First-principles data

In2Al2N3P (Pmm2) / HSE06 / calculated smallest direct gap: 0.848 eV
Be2SnSiAs4 (I-4), +1.6% biaxial strain in the (110) plane / HSE06 / calculated smallest direct gap: 1.558 eV / energy relative to the unstrained cell: 5.612 meV/atom / mean in-plane stress, positive in tension: 2.688 GPa
GeSiC2 (P-4m2, tetragonal), under biaxial strain of +2.4% in the (001) plane, other dimensions fixed / PBEsol+D3(BJ) / calculated smallest direct gap: 1.708 eV
P2Se (P21/m, monoclinic), +1.5% equibiaxial strain in (001) / HSE06+D3(BJ) / calculated smallest direct gap: 0.795 eV / energy relative to the unstrained cell: 4.052 meV/atom / mean in-plane stress, positive in tension: 2.205 GPa
LiVCoAl (F-43m, cubic) / B1WC / calculated smallest direct gap: 1.527 eV
CrCl3 (R-3c, rhombohedral) / rSCAN / calculated smallest direct gap: 1.738 eV [measured: CrCl3 (monoclinic layered, C2/m): optical gap = 3.1 eV (optical transmission)]
CsTlCu2Br3Cl (P1), +1.2% biaxial strain in the (001) plane / HSE06 / calculated smallest direct gap: 3.986 eV
LiHfNO (Pmmn, orthorhombic), fixed LiTiNO cell / TPSSh / calculated smallest direct gap: 1.870 eV
Rb2BeO2 (Ibam) / r2SCANh / calculated smallest direct gap: 3.810 eV
m-HfO2, [100], [010] shear strain component = +3% / r2SCAN / calculated smallest direct gap: 4.662 eV [measured: unstrained HfO2 (monoclinic, P21/c): smallest direct gap = 5.61 eV (powder, 300 K, diffuse reflectance)]
LiSnN (P63mc, hexagonal) / HSE06 / calculated smallest direct gap: 2.374 eV
KInC2O6 (R-3, rhombohedral), +0.8% equibiaxial strain in (0001) / LDA / calculated smallest direct gap: 4.246 eV
PbO (Imm2, orthorhombic) / HSE06 / calculated smallest direct gap: 2.458 eV [measured: PbO (P4/nmm): smallest direct gap = 2.84 eV (300 K, optical absorption)]
K2HfH6 (P-62m, hexagonal), +1% equibiaxial strain in (0001) / N12-SX / calculated smallest direct gap: 5.340 eV
Pb3Si5 (I-42m) / HSE06 (remark: doubtful) / calculated smallest direct gap: 0.254 eV
GeS2 (I-42d, tetragonal), P = 4 GPa / evGW@r2SCAN / calculated smallest direct gap: 3.987 eV
AgZnAlTe3 (Cm, monoclinic) / TM / calculated smallest direct gap: 0.915 eV
Cu4SnGeS6 (Cm, monoclinic), under biaxial strain of +3% in the (100) plane, other dimensions fixed / HSE06 / calculated smallest direct gap: 0.608 eV / energy relative to the unstrained cell: 16.89 meV/atom / mean in-plane stress, positive in tension: 4.275 GPa
SrCa2SSe2 (Immm), -1.2% biaxial strain in the (001) plane / LDA / calculated smallest direct gap: 2.509 eV
Cd4Zn4S7Se (P3m1, trigonal) / r2SCAN-L / calculated smallest direct gap: 1.027 eV
Rb2Li2SSe (P4mm, tetragonal) / PBEsol / calculated smallest direct gap: 2.655 eV
MgMoN2 (P63/mmc), +3% biaxial strain in the (0001) plane / optB88-vdW / calculated smallest direct gap: 1.465 eV
SrGaPO (P3m1, trigonal) / PBEsol / calculated smallest direct gap: 2.049 eV
K3TeO4Cl (P-43m, cubic) / HSE06 / calculated smallest direct gap: 5.093 eV